First-principles data

| crystal | space group | case | method | remark | result | measured |
|---|---|---|---|---|---|---|
| ZrRh2 | Fd-3m | - | GGA-PBEsol | - | density of states within about 0.2 eV of the Fermi level 1.030 states/eV per atom; shear modulus (Hill average) 102.9 GPa; Young's modulus (Hill average) 267.7 GPa; elastic constant C11 328.5 GPa; elastic constant C12 171.9 GPa; elastic constant C44 123.6 GPa | - |
| dimagnesium silicide (Mg2Si) | No. 189 | - | PBEsol+D3 | - | density of states within about 0.2 eV of the Fermi level 0.242 states/eV per atom | - |
| AlZnAu2Li | No. 156 | - | r²SCAN | - | density of states within about 0.2 eV of the Fermi level 0.314 states/eV per atom; Drude plasma energy (mean over directions) 7.102 eV; Drude plasma energy (in the basal plane) 6.786 eV; Drude plasma energy (along c) 7.694 eV; resistivity times mean free path, ρλ (mean over directions) 10.25 10⁻¹⁶ Ω m²; resistivity times mean free path, ρλ (in the basal plane) 11.37 10⁻¹⁶ Ω m² | - |
| Rh2Ru4TiTa | No. 123 | - | HSE | - | density of states within about 0.2 eV of the Fermi level 0.842 states/eV per atom | - |
| AlGaScN3 | No. 44 | -1.5% [010] uniaxial strain | SCAN+rVV10 | - | energy relative to the unstrained cell 2.263 meV/atom; uniaxial stress, positive in tension -4.896 GPa | - |
| LiSr2NTe | P4/mmm | - | PBEsol+D3 | without LO-TO splitting | highest zone-center phonon 421 cm-1 | - |
| CuNi4Sc | No. 216 | under 6 GPa pressure | HISS | - | density of states within about 0.2 eV of the Fermi level 0.386 states/eV per atom | - |
| Zn2LiNaRb2O4 | No. 8 | - | PBEsol+D3(BJ) | doubtful: it includes the strain energy of another functional's geometry | formation energy -1.5 eV/atom | - |
| Al3W2V | P4/mmm | - | LDA | - | volume 14 Å³/atom | - |
| In2As2STe5 | R3m | on the lattice of Bi2As2STe5 | rVV10 | without LO-TO splitting | highest zone-center phonon 202 cm-1 | - |
| SnHfS2Se2 | No. 8 | -1.5% [001] uniaxial strain | r2SCAN+D3(BJ) | - | longest distance from Sn to its first shell of neighbours 2.678 Å; mean transverse strain 0.370 % | - |
| beta-indium(II) selenide | - | +1% [1-100] uniaxial strain | r2SCAN+D3(BJ) | - | theoretical band gap 0.8 eV | unstrained InSe (P63/mmc): band gap = 1.27 eV (300 K, optical absorption) |
| zincblende aluminum monophosphide | No. 216 | - | LDA | - | theoretical smallest direct gap 3.224 eV | smallest direct gap = 3.6 eV (298 K, at zone centre) |
| AuRb3SeS | No. 161 | - | PET-OMAD-S (machine-learned potential) | - | formation energy -0.9 eV/atom | - |
| MoW5 | No. 164 | lattice parameters set to Ta5Mo values | GGA-PBEsol | - | resistivity at 300 K 8 μΩ cm | - |
| In2NiLaSi | No. 44 | - | r²SCAN | - | density of states within about 0.2 eV of the Fermi level 0.268 states/eV per atom | - |
| AlIn4N5 | No. 44 | +1.2% [010] uniaxial strain | r²SCAN | - | theoretical band gap 0.4 eV | - |
| AgYPbS2Se | No. 63 | - | GGA-PBEsol | - | electron effective mass 0.46 m_e | - |
| Ti4RuAlC2 | P-6m2 | - | r2SCAN+SOC | - | formation energy -0.7 eV/atom | - |
| Mg2SnSiN4 | I-42m | - | r²SCAN | - | lowest optical phonon at the zone centre (negative if imaginary) 211.6 cm⁻¹; mean electronic relative permittivity 4.941; long-wavelength refractive index (mean over directions) 2.223; birefringence (extraordinary less ordinary index) -0.175 | - |
| NiAlF6 | No. 148 | - | GGA-PBEsol | doubtful: two programs disagree under PBEsol | volume 11 Å³/atom | - |
| Rh2FeSb | No. 139 | - | GGA-PBEsol | - | lowest optical phonon at the zone centre (negative if imaginary) 116.4 cm⁻¹ | - |
| Sc2SiGeSe6 | R3 | - | rVV10 | - | bulk modulus 33 GPa | - |
| Sn3Ge2Pb | No. 119 | - | r²SCAN | without LO-TO splitting | highest zone-center phonon 214 cm-1 | - |